Computed values

Within r2SCAN, Ho2O3 in C2/m is found to have a bulk modulus of 165 GPa. In the lab, Ho2O3 (Ia-3) shows a bulk modulus of 155 GPa (powder, equation of state).